1. MoSTe [P6_3mc], 2D sheet, 5 layers: PET-OMat-S+D3(BJ) (machine-learned potential) cleavage energy Ecl 0.66 J/m^2
2. NaBa3N [P6_3/mmc]: r2SCAN+D3(BJ) computed band gap 0.00 eV [observed: band gap = 0 eV (metallic, no gap)]
3. LuYO3 [P3m1]: GGA-PBEsol lattice parameter a 3.583 Å, cell length c 5.716 Å, density 8.148 g/cm^3, mean distance to the closest neighbouring atom 2.223 Å, shortest nearest-neighbor distance 2.133 Å
4. Hf2Zr4CN5 [P3m1]: GGA-PBE density of states within about 0.4 eV of the Fermi energy 0.277 states/eV per atom
5. Ga2S2Te [I4_1md], germanium atom occupying a gallium lattice site (Ge_{Ga}), 1 in 12: r2SCAN+rVV10 (remark: doubtful: it includes the strain energy of another functional's geometry) substitutional energy 2.02 eV
6. FePt2Ni2 [R-3m], (10-11) surface, 9.1 Å film: EAM (force field) γ_surf 2.18 J/m^2
7. SnPtS2Se2 [Pm], 2D sheet, 3 layers: PBE+D3(BJ) mean distance to the closest neighbouring atom 2.479 Å, geometric thickness (center to center of the outermost atoms) 13.72 Å, average spacing between adjacent layers 5.397 Å
8. ordered Hf0.5Zr0.5O2 [Pc], neutral hafnium vacancy (V_{Hf}), 24-atom cell: GGA-PBEsol (remark: doubtful: the moment doesn't fit the electron count, so bands are partly filled on this k-mesh) cell spin magnetic moment 2.781 Bohr magnetons, max. atomic spin moment ms 0.459 Bohr magnetons
9. (1 1 0)-oriented ordered Hf0.5Zr0.5C surface [P4/mmm], 9.4 Å film: PW91 work function Φ 3.74 eV
10. WSSe, neutral tungsten vacancy (V_{W}) in a sheet, 36-atom cell: rev-vdW-DF2 (remark: doubtful) electron affinity χ 4.82 eV
11. ScTaB4 [Pmmm]: GGA-PBEsol density of states within about 0.4 eV of the Fermi energy 0.115 states/eV per atom, Voigt–Reuss–Hill shear modulus 259.5 GPa, modulus of elasticity (Hill average) 586.1 GPa, VRH Poisson's ratio 0.129
12. GaAlSeS [P3m1], germanium atom occupying a gallium lattice site (Ge_{Ga}) (next to 1 Ga and 3 S), 1 in 8: LDA (remark: doubtful: the moment doesn't fit the electron count, so bands are partly filled on this k-mesh) cell spin magnetic moment 0.560 Bohr magnetons, max. atomic spin moment ms 0.129 Bohr magnetons
13. Ga2AlAs3 [P1], neutral arsenic on the aluminum site (As_{Al}) (site 2 of 2), 24-atom cell, from the pure elements: GGA-PBE (remark: doubtful) formation enthalpy 2.11 eV
14. (0 1 0)-oriented NiCuAl surface [Cm], 6.8 Å film: EAM (force field) γ_surf 1.58 J/m^2
15. LiCoAs [P4/nmm], (100) surface, 3.8 Å film: GGA-PBE net spin moment 0.29 μ_B/atom
16. MoS2, sheet: GGA-PBE electron affinity χ 4.17 eV
17. ilmenite NiTiO3 [R-3]: r²SCAN net spin moment 0.40 μ_B/atom [observed: saturation moment per atom = 0.446 μB (in a saturating field, 1.5 K, pulsed-field magnetisation)]
18. Ta2NbN3 [R32], V substituting for Ta, 1 in 8: r²SCAN substitutional energy 0.27 eV
19. CdHg5S6 [P31m]: Stillinger-Weber (force field) Voigt–Reuss–Hill shear modulus 26.72 GPa, modulus of elasticity (Hill average) 70.78 GPa, Γ-point frequency of the computational cell's topmost phonon branch 355.9 cm^-1, ΔE_mix vs. P63mc CdS and P63mc HgS 0.019 meV per atom, VRH Poisson's ratio 0.324, longitudinal wave velocity of the polycrystalline aggregate 3.775 km s⁻¹
20. TiVO4 [Cmmm]: AM05 net spin moment 0.17 μ_B/atom
21. ordered Ge0.5Si2.5N4 [Pm], boron atom occupying a silicon lattice site (B_{Si}) (site 1 of 5), 1 in 10: LDA (remark: doubtful) cell spin magnetic moment 0.355 Bohr magnetons, max. atomic spin moment ms 0.101 Bohr magnetons
22. (10-10)-oriented PtCrSb2 surface [P-3m1], 14.3 Å film: GGA-PBE work function Φ 4.65 eV
23. nickel gallium sulfide [C2/m], neutral sulfur vacancy (V_{S}) (4-fold site), 28-atom cell: rev-vdW-DF2 (remark: doubtful) cell spin magnetic moment 0.217 Bohr magnetons, max. atomic spin moment ms 1.061 Bohr magnetons
24. (0 1 0)-oriented Ag2CuSn surface [P2_1/m], 4.6 Å film: GGA-PBEsol γ_surf 0.86 J/m^2